Within PET-OMat-S (machine-learned potential), tetragonal Sr<sub>4</sub>PbS<sub>5</sub> in I4/m is found to have a C<sub>44</sub> of 23.92 GPa, a polycrystalline Poisson's ratio ν (Hill average) of 0.239, a v<sub>L</sub> (polycrystal) of 4.595 km/s, a transverse elastic wave velocity in the polycrystal of 2.691 km/s and an elastic Debye temperature θ<sub>D</sub> of 293.5 K.
tetragonal Sc<sub>2</sub>TiRh<sub>3</sub> in P4/mmm was studied in MACE-MPA-0 (machine-learned potential), where its C<sub>44</sub> equals 51.08 GPa, its polycrystalline Poisson's ratio ν (Hill average) equals 0.350, its v<sub>L</sub> (polycrystal) equals 5.225 km/s, its transverse elastic wave velocity in the polycrystal equals 2.511 km/s and its elastic Debye temperature θ<sub>D</sub> equals 332.1 K.
tetragonal ordered Sr<sub>0.5</sub>Ca<sub>0.5</sub>S<sub>2</sub> in P4/nbm was studied in SevenNet-l3i5 (machine-learned potential), where its C<sub>44</sub> equals 22.71 GPa, its polycrystalline Poisson's ratio ν (Hill average) equals 0.271, its v<sub>L</sub> (polycrystal) equals 4.981 km/s, its transverse elastic wave velocity in the polycrystal equals 2.792 km/s and its elastic Debye temperature θ<sub>D</sub> equals 327.3 K.
Within SevenNet-l3i5 (machine-learned potential), NaMgCuF6 in P312 is found to have a C<sub>44</sub> of 16.59 GPa, a polycrystalline Poisson's ratio ν (Hill average) of 0.289, a v<sub>L</sub> (polycrystal) of 4.498 km/s, a transverse elastic wave velocity in the polycrystal of 2.451 km/s and an elastic Debye temperature θ<sub>D</sub> of 348.1 K.
tetragonal La<sub>2</sub>PdN<sub>2</sub> in I4/mmm was studied in SevenNet-l3i5 (machine-learned potential), where its C<sub>44</sub> equals 30.94 GPa, its polycrystalline Poisson's ratio ν (Hill average) equals 0.326, its v<sub>L</sub> (polycrystal) equals 4.859 km/s, its transverse elastic wave velocity in the polycrystal equals 2.470 km/s and its elastic Debye temperature θ<sub>D</sub> equals 312.4 K.
Within MACE-MPA-0 (machine-learned potential), Fe2PtAl3 in P4/mmm is found to have a C<sub>44</sub> of 115.5 GPa and a polycrystalline Poisson's ratio ν (Hill average) of 0.305.
rhombohedral La<sub>2</sub>S<sub>3</sub> in R-3c was studied in PBEsol, where its C<sub>44</sub> equals 17.65 GPa, its polycrystalline Poisson's ratio ν (Hill average) equals 0.366, its v<sub>L</sub> (polycrystal) equals 4.301 km/s, its transverse elastic wave velocity in the polycrystal equals 1.976 km/s and its elastic Debye temperature θ<sub>D</sub> equals 217.0 K. As measured, La2S3 (I-43d) has a Debye temperature of 320 K (calorimetric, adiabatic calorimetry).
Within PET-OMat-S (machine-learned potential), hexagonal Ti<sub>2</sub>Mn<sub>3</sub>Si in P6<sub>3</sub>/mmc is found to have a C<sub>44</sub> of 83.30 GPa, a polycrystalline Poisson's ratio ν (Hill average) of 0.296, a v<sub>L</sub> (polycrystal) of 6.990 km/s, a transverse elastic wave velocity in the polycrystal of 3.760 km/s and an elastic Debye temperature θ<sub>D</sub> of 535.4 K.